compound, space group, case, expt., method, result
anatase titanium dioxide, No. 141, started as C2/c, -, DFT (LDA), ΔE vs. anatase 0.000 meV atom⁻¹
Ag5Au3Sb4, No. 25, on the lattice of Ag5In3Sb4, -, DFT (PBEsol), calculated electronic band gap 0.00 eV
Sc3Zn2InO8, No. 8, -, -, MACE-MPA-0 (machine-learned potential), G_Hill 51.17 GPa; E_VRH 136.8 GPa
Sr2TiRuO6, No. 87, -0.8% biaxial strain in the (001) plane, -, DFT (PBEsol), strain energy Es 1.901 meV atom⁻¹; avg. in-plane stress (+ = tension) -2.844 GPa
ordered In0.5Ga0.5AlO3, No. 146, at 5 GPa, -, DFT (PBEsol), cell parameter a 4.974 angstrom; c-axis length 13.43 angstrom; ρ 5.788 g cm⁻³; average distance from each atom to its closest neighbor 1.899 angstrom; shortest O–X distance (X in the first shell) 1.855 angstrom; distance from O to its farthest first-shell neighbor 2.107 angstrom
Pt2Si, P63/mmc, at 20 GPa, -, rSCAN, average DOS within approximately ±0.2 eV of the Fermi level 0.401 states/eV per atom
3R-WS2, R3m, -, volume 17.74 Å³/atom (diffraction), optB88-vdW, cell volume per atom 18.3 Å³ per atom
GeBiSbSe4, R3m, -, -, DFT (LDA), "calculated direct gap Eg,dir 0.324 eV"
ZrSiO4, I41/amd, +3% biaxial strain in the (100) plane, "unstrained ZrSiO4 (body-centred tetragonal, I41/amd): band gap 6.5 eV (approximate experimental value)", rev-vdW-DF2, calculated electronic band gap 4.24 eV
SrCaFeTaO6, No. 216, -, -, DFT (PBEsol), cell volume per atom 12.2 Å³ per atom
TaW7, No. 10, -, -, EAM (force field), G_Hill 144.7 GPa; E_VRH 372.9 GPa; isotropic Poisson ratio (VRH) 0.289; aggregate compressional wave velocity VP 5.068 km/s; transverse sound velocity vt of the polycrystalline aggregate 2.762 km/s; ΘD (elastic) 363.5 K
SiSn, Cm, +1.5% uniaxial strain along [010], -, DFT (LDA), average DOS within approximately ±0.2 eV of the Fermi level 0.068 states/eV per atom; strain energy Es 1.770 meV atom⁻¹; applied uniaxial stress (σ > 0 for tension) 1.413 GPa